First-principles data

Task: estimate the DD-PBE0 result for H4SnP2F2 in C2/m.
Answer: calculated minimum vertical band gap 3.052 eV

Task: estimate the M06-2X result for GaAl6P7 in R3m.
Answer: calculated minimum vertical band gap 5.389 eV

Q: What does HSE06+D3 give for Sn2SiS2Se4 in P3m1 (at 3 gigapascals)?
A: The calculated minimum vertical band gap is 1.459 eV.

Q: What does GW (G0W0@r2SCAN) give for KSbTe2 in R-3m?
A: The calculated minimum vertical band gap is 1.746 eV.

Task: estimate the vdW-DF-cx result for Al3PAsSb in Cm.
Answer: calculated minimum vertical band gap 0.850 eV

Task: estimate the B3LYP result for PbZnO2 in Pnma (at 8 gigapascals).
Answer: calculated minimum vertical band gap 3.302 eV

Q: What does DD-PBE0 give for MgHgZnCdTe4 in Cm (biaxially strained by -2% in the (010) plane)?
A: The calculated minimum vertical band gap is 1.298 eV.

Task: estimate the PBEsol result for In2AlGaSe6 in P1.
Answer: calculated minimum vertical band gap 0.953 eV

Q: What does DSH give for magnesium tin nitride (MgSnN2) in I-42d?
A: The calculated minimum vertical band gap is 2.453 eV.
When MgSnN2 (alloy, Fm-3m) is measured, the band gap is 2.3 eV.

Task: estimate the HSE06 result for BaSrAgBi in F-43m (biaxially strained by +4.5% in the (111) plane, cell otherwise fixed).
Answer: calculated minimum vertical band gap 0.449 eV, E(ε) − E(0) 27.34 meV atom⁻¹ and avg. in-plane stress (+ = tension) 2.465 GPa

Task: estimate the SOGGA result for MgZn4S4Se in R3m (biaxially strained by +3% in the (0001) plane, cell otherwise fixed).
Answer: calculated minimum vertical band gap 1.476 eV

Task: estimate the B1WC result for CsRbK2I4 in P2/m.
Answer: calculated minimum vertical band gap 4.844 eV

Task: estimate the HSE06 result for MgZn3O4 in R-3m (at 4 GPa).
Answer: calculated minimum vertical band gap 3.543 eV
Experiment gives Mg0.25Zn0.75O (alloy, wurtzite, P63mc) a band gap of 3.8 eV (film, 300 K, optical absorption).

Task: estimate the HSE06 result for NaPbSeCl in R3m.
Answer: calculated minimum vertical band gap 2.735 eV

Task: estimate the AM05 result for β-strontium carbodiimide in R-3m (under +3.6% shear between [11-20] and [0001]).
Answer: calculated minimum vertical band gap 4.372 eV

Task: estimate the GW (G0W0@r2SCAN) result for Y2Sc2AlN5 in R3m (ε_[1-100] = +2%, uniaxial).
Answer: calculated minimum vertical band gap 1.772 eV